{"compound": "Cs2H6KLu", "space_group": "Fm-3m", "method": "PBEsol ΔSCF, scaled to measurement", "estimated lowest 4f→5d absorption energy of Ce³⁺ [eV]": 2.28}